Calculated properties

PBEsol run on ordered Zn₀.₅Cd₀.₅In₂Se₄ in C2 finished: average volume per atom = 27.4 Å3/atom
PET-OMat-S (machine-learned potential) run on Al₄CoNi in R-3m finished: average volume per atom = 15.2 Å3/atom
r2SCAN run on Al₇NiPt₂Ru₄ in P4mm, uniaxial [110] strain of -1.6% finished: average volume per atom = 13.2 Å3/atom
PET-OMat-S (machine-learned potential) run on SbNbO4 in Cmmm finished: average volume per atom = 13.9 Å3/atom [measured: SbNbO4 (Pna21): volume = 13.47 Å³/atom (diffraction)]
PBEsol run on KAgTe in P4/nmm, +1% uniaxial strain along [100] finished: average volume per atom = 29.4 Å3/atom
PET-OMAD-S (machine-learned potential) run on CGeSn₂ in P-4m2, at p = 6 GPa finished: average volume per atom = 20.2 Å3/atom
PBE run on Pd₂Si (dipalladium silicide) in I4/mmm finished: average volume per atom = 15.7 Å3/atom [measured: Pd2Si (P-62m): volume = 13.94 Å³/atom (diffraction)]
SevenNet-l3i5 (machine-learned potential) run on Co6GeSi5 in Pmm2 finished: average volume per atom = 11.4 Å3/atom
PBEsol run on NbO₆ScSr₂ in I4/m finished: average volume per atom = 12.9 Å3/atom
LDA run on Mn₂As (dimanganese arsenide) in P4/nmm finished: average volume per atom = 12.2 Å3/atom
PET-OMat-S (machine-learned potential) run on K2CdSe2O6 in R-3m, +0.5% biaxial strain in the (0001) plane finished: average volume per atom = 17.2 Å3/atom [measured: unstrained K2CdSe2O6 (R-3m): volume = 16.14 Å³/atom (298 K, diffraction)]
PET-MAD-S 1.6 (machine-learned potential) run on HfNb₃Si₄ in Pmmm, at p = 8 GPa finished: average volume per atom = 15.4 Å3/atom
PBE+D3(BJ) run on 1T-titanium(IV) telluride, +3% isotropic strain within the (0001) plane finished: average volume per atom = 26.2 Å3/atom [measured: unstrained TiTe2 (P-3m1): volume = 26.76 Å³/atom (diffraction)]
LDA+U run on ordered W₀.₂₅Mo₀.₇₅O₃ in Pm finished: average volume per atom = 11.9 Å3/atom
PBEsol run on AlCu₂W in Fm-3m finished: average volume per atom = 13.3 Å3/atom
PET-OMAD-S (machine-learned potential) run on MoSi₈Ta₂Zr in C222 finished: average volume per atom = 14.5 Å3/atom
optB88-vdW run on Ag (metallic silver) in R-3m finished: average volume per atom = 18.0 Å3/atom [measured: Ag (Fm-3m): volume = 17.05 Å³/atom (293 K, diffraction)]
SevenNet-0 (machine-learned potential) run on CN₄Ta₅ in R-3m, at p = 3 GPa finished: average volume per atom = 10.9 Å3/atom
PET-OMAD-S (machine-learned potential) run on Ruddlesden–Popper Sr3Ti2O7 in I4/mmm, -1% biaxial strain in the (001) plane finished: average volume per atom = 12.5 Å3/atom [measured: unstrained Sr3Ti2O7 (I4/mmm): volume = 12.92 Å³/atom (diffraction)]
PBE+D3(BJ) run on ordered WS₁.₂₅Se₀.₇₅ in Pm finished: average volume per atom = 18.3 Å3/atom
PBEsol run on ordered W₀.₅Mo₀.₅ in Cmmm, uniaxial [001] strain of +0.5% finished: average volume per atom = 15.6 Å3/atom
PBE run on CrNaTe₂ in R-3m finished: average volume per atom = 26.6 Å3/atom
PBEsol run on ordered GaP₀.₁₂₅As₀.₇₅Sb₀.₁₂₅ in Pmm2, +2% isotropic strain within the (001) plane finished: average volume per atom = 23.5 Å3/atom
MACE-MPA-0 (machine-learned potential) run on ordered NiSi₀.₂₅Ge₀.₇₅ in Pm finished: average volume per atom = 13.3 Å3/atom
PBEsol run on CsCl-type SnSb in Pm-3m finished: average volume per atom = 26.2 Å3/atom [measured: SnSb (Fm-3m): volume = 28.79 Å³/atom (diffraction)]
PBEsol run on Ag₅CdSn₂ in Pmm2 finished: average volume per atom = 18.8 Å3/atom
PET-OMAD-S (machine-learned potential) run on InO₆ScZn₃ in R3m finished: average volume per atom = 12.5 Å3/atom
rSCAN run on wurtzite magnesium telluride, at p = 3 GPa finished: average volume per atom = 31.5 Å3/atom [measured: MgTe (P63mc) at ambient pressure: volume = 32.42 Å³/atom (diffraction)]
PBE run on CuBiTeSe in Pmc21, +1% biaxial strain in the (100) plane finished: average volume per atom = 29.7 Å3/atom
LDA run on ZnN2H4Te in P21 finished: average volume per atom = 12.1 Å3/atom [measured: volume = 13.15 Å³/atom (293 K, diffraction)]
PET-MAD-S 1.6 (machine-learned potential) run on NbGa2 in P6222 finished: average volume per atom = 16.5 Å3/atom
PBE run on CoLiN₂Sr₂ in P4₂/mnm, moments aligned ferromagnetically finished: average volume per atom = 17.9 Å3/atom